Simulation summary

Formula, Space group, System, Method, Remark, Result, experimental value
Ti3MoC3N, R3m, "(11-20) surface, 7.6 Å film", HSE06 hybrid DFT, -, density of states N(E) averaged over approximately E_F ± 0.2 eV 0.256 states/eV per atom, -
Al6Fe, "Cmcm, orthorhombic", "point defect Hf_{Al} (site 2 of 3), sublattice concentration 1/24", r2SCAN+SOC, -, density of states N(E) averaged over approximately E_F ± 0.4 eV 0.334 states/eV per atom, -
AgK2Rb3Sb2, "R-3m, rhombohedral", -, AM05, -, average electron effective mass 0.16 m_e, -
RuCa3O6, "R-3, rhombohedral", "point defect Cu_{i}×, supercell size: 40 atoms", AM05, -, total spin moment per cell 9 Bohr magnetons; largest atomic spin magnetic moment 1.550 Bohr magnetons, -
Zr6ScN8, "Fm-3m, cubic", "point defect V_{N}× (5-fold site), supercell size: 30 atoms", r2SCAN meta-GGA, -, mean radial shift ⟨Δr⟩ of the defect's first neighbours (negative if inward) 0.074 Å; maximum atomic displacement in the host lattice 0.089 Å, -
Cu3PS4, Pmn21, -, r2SCAN meta-GGA, -, cell parameter a 7.224 Å; lattice parameter b 6.289 Å; length of lattice vector c 6.038 Å, "a = 7.289, b = 6.334, c = 6.083 Å (single crystal, 296 K, single-crystal XRD, on the paper's own axes)"
SnCoGe, F-43m, "(110) surface, 6.2 Å film", HSEsol, -, density of states N(E) averaged over approximately E_F ± 0.2 eV 0.416 states/eV per atom, -
ZnSn3O4, "Amm2, orthorhombic", "2D slab, 3-layer-thick film", BEEF-vdW, doubtful, ionization potential 4.23 eV, -
RuMo2V3, "Cmmm, orthorhombic", -, DFT (PBEsol), -, minimum optical phonon frequency ω_min at the Γ point (imaginary modes negative) 147.7 cm^-1, -
Ga3AlTe3S, "Cm, monoclinic", -, r2SCAN+D3(BJ), -, cell parameter a 6.834 Å; lattice parameter b 3.952 Å; length of lattice vector c 16.57 Å; calculated density 4.832 g/cm3; average nearest-neighbor distance 2.505 Å; mean Al–neighbor distance (4 nearest neighbors) 2.435 Å, -
MoTaN, "Cm, monoclinic", -, DFT (PBEsol), doubtful: it relaxed to a cell whose proportions differ from the given one's by over 8%, mean atomic volume 12.5 Å³ per atom, MoTaN (P4/nmm): volume = 12.34 Å³/atom (diffraction)
ZnCdSeTe, "I2_12_12_1, orthorhombic", "point defect Te_{i}×, 32-atom supercell, referenced to the pure elements", SG4, -, defect formation energy 1.78 eV, -
Ga2NiFe4, "R-3m, rhombohedral", "point defect V_{Ga}×, supercell size: 28 atoms", HSE06 hybrid DFT, -, density of states N(E) averaged over approximately E_F ± 0.4 eV 0.378 states/eV per atom; spin polarization near the Fermi level -35.34 %; total spin moment per cell 46.65 Bohr magnetons; largest atomic spin magnetic moment 3.133 Bohr magnetons, -
In2KF7, "Cmmm, orthorhombic", -, r2SCAN meta-GGA, -, average electron effective mass 0.49 m_e, -
alpha-dimagnesium tricarbide, -, "point defect Na_{Mg}, sublattice concentration 1/16", HSE06 hybrid DFT, doubtful, total spin moment per cell 0.250 Bohr magnetons; largest atomic spin magnetic moment 0.028 Bohr magnetons, -
NiRu4, "Immm, orthorhombic", "(010) slab, 7.4 Å thick film", r2SCAN meta-GGA, -, surface energy σ 3.10 J/m2, -
Fe2Mn4GeSi, "P-4m2, tetragonal", -, PBEsol+DMFT, -, calculated E_g 0.00 eV, -
Al2Ru, "I4/mmm, tetragonal", "point defect Mg_{Al}, sublattice concentration 1/18", DFT-LDA, doubtful: it includes the strain energy of another functional's geometry, ΔE_sub 0.99 eV, -
MoWSeTe3, -, "point defect Bi_{Te} (site 1 of 3) in a sheet, sublattice concentration 1/18", HSE06 hybrid DFT, doubtful: it includes the strain energy of another functional's geometry, ΔE_sub 1.78 eV, -
Al3GaInP5, "Cm, monoclinic", "point defect V_{P}× (site 2 of 5), 30-atom supercell, referenced to the pure elements", DFT (PBEsol), -, defect formation energy 4.07 eV, -
OsCoF6, "R-3, rhombohedral", "point defect Au_{Co}, sublattice concentration 1/4", DFT (PBEsol), doubtful: two programs disagree under PBEsol, ΔE_sub 2.56 eV, -
KRbLi2Te2, P4mm, -, DFT (PBEsol), -, calculated E_g 2.35 eV, -
Ag7Au5, "Pmm2, orthorhombic", -, DFT (PBEsol), -, density of states N(E) averaged over approximately E_F ± 0.4 eV 0.272 states/eV per atom, -
Na2KP, "Pmmn, orthorhombic", "(100) slab, 14.7 Å thick film", TASK, -, calculated minimum direct energy gap 1.861 eV, -
CdTe, P42/mnm, "(100) surface, 11.9 Å film", HSE06 hybrid DFT, -, ionization potential 5.88 eV, CdTe (F-43m): ionisation energy = 5.8 eV
Ru5VTa2, "Pbam, orthorhombic", "(100) slab, 10.7 Å thick film", PET-OMat-S (machine-learned potential), -, surface energy σ 2.82 J/m2, -
calcium tin oxide, "R-3, rhombohedral", "point defect Cd_{Sn}, sublattice concentration 1/6", rev-vdW-DF2, -, total spin moment per cell 2 Bohr magnetons; largest atomic spin magnetic moment 0.270 Bohr magnetons, -
LiVF4, Cmmm, -, optPBE-vdW, -, density of states N(E) averaged over approximately E_F ± 0.4 eV 0.419 states/eV per atom; spin polarization near the Fermi level 100 %; largest atomic spin magnetic moment 1.863 Bohr magnetons, -
double perovskite YBa2SbO6, -, "point defect Lu_{Y}, sublattice concentration 1/4", HSE06 hybrid DFT, -, calculated max. energy gap near E_F 5.729 eV; calculated highest occupied to lowest unoccupied eigenvalue gap 5.729 eV, -
Cu2CeSi2, "I4/mmm, tetragonal", "(100) slab, 8.1 Å thick film", DFT (PBEsol), -, density of states N(E) averaged over approximately E_F ± 0.2 eV 2.216 states/eV per atom, -
Cu2MgGeSe4, "I-42m, tetragonal", -, HISS, -, calculated minimum direct energy gap 1.740 eV; directionally averaged hole effective mass (harmonic mean) 0.375 m_e, -
RhInO3 perovskite, -, "(001) slab, 7.9 Å thick film", r2SCAN meta-GGA, -, calculated E_g 0.76 eV, -